crystal & symmetry & system & measured & method & remark & result \\
\hline
ScAu8 & I4/mmm, no. 139 & (301) surface plane & - & r2SCAN meta-GGA & - & work function 4.84 eV \\
Tl3S2 & P21/m, no. 11 & (001) surface plane & - & r2SCAN+rVV10 & - & surface energy 0.28 J/m2 \\
In2TeSe & P-6m2, no. 187 & (11-24) surface plane & - & r2SCAN+rVV10 & - & surface energy 0.60 J/m2 \\
Fe3GaAl2 & P4/mmm, no. 123 & (102) surface plane & - & r2SCAN meta-GGA & - & surface energy 1.63 J/m2 \\
PbSb2O6-type CaSb2O6 & P-31m, no. 162 & - & band gap = 5.0 eV (powder, optical) & HSE06 hybrid DFT & - & calculated band gap 4.78 eV \\
Ba4Mg(CN2)4F2 & P21/c & - & - & r2SCAN meta-GGA & - & energy of formation -1.44 eV/atom \\
ZrAuIn & F-43m, no. 216 & (210) surface plane & - & r2SCAN meta-GGA & - & surface energy 1.76 J/m2 \\
tetragonal CaTiO3 & I4/mcm, no. 140 & (112) surface plane & - & r2SCAN meta-GGA & - & surface energy 1.19 J/m2 \\
Pb3CdSe4 & R-3m, no. 166 & - & - & r2SCAN+rVV10 & - & volume 27.2 Å³/atom \\
Ra2Ag2O5 & Pna21, no. 33 & - & - & r2SCAN+U+rVV10 & - & bulk modulus 37 GPa \\
CaLaFeWO6 & Pc, no. 7 & transition: Curie & - & HSE06 fit to orders & - & mean-field Curie temperature by the fit to orders in HSE06 202 K; Curie-Weiss temperature by the fit to orders in HSE06 -107 K; magnon bandwidth by the fit to orders in HSE06 107 meV; spin-wave stiffness by the fit to orders in HSE06 158 meV Å² \\
CdAlSbTe & R3m, no. 160 & - & - & G0W0 from r2SCAN & - & calculated excess of the least direct gap over the band gap by G0W0, before the exciton 0.00 eV \\
Mg5VO6 & C2/m, no. 12 & - & - & r2SCAN+DMFT at 600 K, paramagnetic & - & largest instantaneous local moment along one axis by DMFT 2.99 μB; paramagnet's largest lasting local moment along one axis by DMFT 2.93 μB; gap of the paramagnet by DMFT 3.6 eV \\
V3S & P42/nbc & - & - & r2SCAN meta-GGA & - & net moment 0.00 μB/atom \\
Li4TiS4 & I-42m, no. 121 & - & - & HSE06, without spin-orbit coupling & - & calculated band gap in the cell 3.49 eV \\
MnTl3 & P42/mnm & (101) surface & - & r2SCAN meta-GGA & - & work function 3.80 eV \\
perovskite ErScO3 & - & - & - & HSE06 hybrid DFT & 4f levels left out & calculated band gap 6.42 eV \\
KLiTe & P4/nmm, no. 129 & - & - & r2SCAN meta-GGA & - & energy of formation -1.27 eV/atom \\
Cd3AsI3 & Pnma, no. 62 & - & - & HSE06 hybrid DFT & - & calculated band gap 1.92 eV \\
GdZnGa & P63/mmc, no. 194 & (10-12) surface plane & - & r2SCAN meta-GGA & - & work function 3.60 eV \\
Hf2N2S & P-3m1, no. 164 & - & - & r2SCAN meta-GGA & - & net moment 0.00 μB/atom \\
Sc2Rh5BeB2 & P4/mbm & double counting: fixed, bands: pbesol, kelvin: 600 & - & PBEsol+DMFT at 600 K with a fixed double counting & - & magnetic ions' share of the states at the poorer edge of the gap by DMFT, taken as 0 if there is no gap or a wide band sets it 0.00 % \\
ErCoAl & Amm2, no. 38 & - & ErCoAl (MgZn2 type, P63/mmc): saturation moment per atom = 2.77 μB & r2SCAN meta-GGA & 4f moments left out; the magnetic order is undecided & net moment 0.22 μB/atom \\
Sc2IrIn8 & P4/mmm & - & - & r2SCAN meta-GGA & - & net moment 0.00 μB/atom \\